First-principles data

Q: What does MACE-MPA-0 (machine-learned potential) give for FeBC (P-6m2)?
A: The atomic volume is 8 Å3/atom.

Task: estimate the PBEsol result for AlGa₂Sb₃ (P3m1).
Answer: atomic volume 29 Å3/atom

Task: estimate the PET-OMat-S (machine-learned potential) result for γ-germanium nitride (Fd-3m) (ε_biax = -1% in the (111) plane).
Answer: atomic volume 10 Å3/atom

Q: What does PBEsol give for Au₆Cs₄S₅ (P31m) (0.5 GPa)?
A: The atomic volume is 31 Å3/atom.
Experimentally, Au6Cs4S5 (P31m) at ambient pressure has a volume of 32.04 Å³/atom (diffraction).

Task: estimate the GFN1-xTB (tight binding) result for Ga2PAs (P3m1) (at 1.5 GPa).
Answer: atomic volume 23 Å3/atom

Q: What does PBEsol give for CdSr₂TeO₆ (C2/m)?
A: The atomic volume is 14 Å3/atom.

Task: estimate the PBEsol result for NiCo₆Fe₂Si₃ (I4/mmm) (+1% strain applied along the [100] axis).
Answer: atomic volume 11 Å3/atom

Q: What does PBEsol give for Bi₃SbSeTe₅ (Cm)?
A: The atomic volume is 33 Å3/atom.